DFT results

## PSCl (P3m1)
HSE06+D3(BJ) results
formation energy: -0.2 eV/atom

## monoclinic Au2AgNiIn2 (C2), biaxial ε∥ = +3%, (010) plane
GGA-PBEsol results
lowest optical phonon at the zone centre (negative if imaginary): 35.65 cm⁻¹

## tetragonal Ti2Ru4IrAl3 (P4mm)
GGA-PBEsol results
volume: 14 Å³/atom

## tetragonal InAlSb2 (P-4m2), biaxial ε∥ = +0.8%, (001) plane
LAK results
volume: 34 Å³/atom

## LaHgAsO (P4/nmm)
r2SCAN meta-GGA results
remark: without LO-TO splitting
highest zone-center phonon frequency: 382 cm-1

## tetragonal Cs2FeF5 (P4/mmm)
HISS results
transverse speed of sound in a polycrystal: 1.831 km/s
elastic Debye temperature: 216.0 K

## L21 MnRh2Al
r2SCAN meta-GGA results
lattice constant a: 6.009 Å
density: 8.809 g/cm³
mean distance to the nearest neighbour: 2.602 Å
observed: a = 6.022 Å (L2_1 Heusler)

## triclinic Hg2MnZnS2Se2 (P1)
HSE06 hybrid DFT results
net magnetic moment: 0.0 μB/atom

## tetragonal CaAgGa3 (I-4m2)
r2SCAN meta-GGA results
phonon-limited resistivity at 300 K: 16 μΩ cm

## cubic SrRuO3 (Pm-3m)
WC results
net magnetic moment: 0.4 μB/atom
observed: SrRuO3 (orthorhombic distorted perovskite (GdFeO3 type), Pnma): saturation moment per atom 0.28 μB (high-field magnetization)

## tetragonal VW2 (I4/mmm)
HSE06 hybrid DFT results
density of states within about 0.2 eV of the Fermi level: 0.390 states/eV per atom
mean Fermi velocity: 7.608 10⁵ m/s

## monoclinic In2Al2N3Sb (Pm), biaxial ε∥ = +3%, (100) plane
r2SCAN meta-GGA results
lattice constant a: 5.779 Å
lattice constant b: 3.614 Å
lattice constant c: 6.636 Å
density: 5.361 g/cm³
mean distance to the nearest neighbour: 2.057 Å
shortest distance from N to its first shell of neighbours: 1.855 Å

## tetragonal LuRuSn (P4/nmm), at the lattice parameters of LaRuSn
LAK results
density of states within about 0.2 eV of the Fermi level: 0.703 states/eV per atom

## orthorhombic Y2RuPtZn (Imm2)
GGA-PBEsol results
volume: 20 Å³/atom

## tetragonal IrPt2Zn (P4/mmm)
r2SCAN meta-GGA results
resistivity times mean free path, ρλ (in the basal plane): 7.464 10⁻¹⁶ Ω m²
resistivity times mean free path, ρλ (along c): 7.057 10⁻¹⁶ Ω m²

## SeOF2 (P21/m), at 4 GPa
rVV10 results
theoretical smallest direct gap: 3.412 eV

## monoclinic ZnTeO4 (P2/c), under 12 GPa
r2SCAN meta-GGA results
theoretical smallest direct gap: 2.099 eV

## 3R graphite (C)
TM results
remark: doubtful: it includes the strain energy of another functional's geometry
energy relative to the diamond structure: -39.08 meV/atom

## fergusonite LuTaO4 (C2/c)
GGA-PBEsol results
volume: 12 Å³/atom
observed: LuTaO4 (P2/c): volume 11.92 Å³/atom (diffraction)

## rhombohedral MgSn2 (R32)
vdW-DF-cx results
volume: 25 Å³/atom

## TaPtGe (P21/m)
r2SCAN meta-GGA results
lowest optical phonon at the zone centre (negative if imaginary): 65.03 cm⁻¹

## wurtzite CdS, uniaxial strain ε = -2% along [0001]
AM05 results
remark: without LO-TO splitting
highest zone-center phonon frequency: 295 cm-1
observed: CdS (F-43m): highest zone-centre phonon 246 cm⁻¹ (film, 4.1 nm, 100 K, in situ resonant Raman)

## tetragonal Be2LiGaSe4 (I-42m)
HSE06 hybrid DFT results
remark: without LO-TO splitting
highest zone-center phonon frequency: 524 cm-1

## tetragonal Cu2MnSiSe4 (I-42m), at the lattice parameters of Cu2CdSiSe4
r2SCAN meta-GGA results
net magnetic moment: 0.6 μB/atom

## rhombohedral YInCu2O4 (R-3m), superlattice with 1/1 periodicity
GGA-PBEsol results
mean electron effective mass: 0.49 m_e

## hexagonal ZrPtGe (P-6m2)
PET-OMat-S (machine-learned potential) results
formation energy: -0.9 eV/atom

## LaRhGe3 (Fmm2)
HSE06 hybrid DFT results
volume: 20 Å³/atom

## tetragonal In2PAs (P-4m2)
PET-OMAD-S (machine-learned potential) results
bulk modulus: 58 GPa

## TiTa7 (P4/mmm)
r2SCAN meta-GGA results
density of states within about 0.2 eV of the Fermi level: 1.443 states/eV per atom

## orthorhombic Au3Pd (Fmmm)
PBEsol+DMFT results
theoretical band gap: 0.0 eV

## monoclinic K2MgZnSTe2 (Cm)
GGA-PBEsol results
volume: 30 Å³/atom

## trigonal Ga3PAsSb (P3m1), at the lattice parameters of In3PAsSb
r2SCAN meta-GGA results
remark: without LO-TO splitting
highest zone-center phonon frequency: 283 cm-1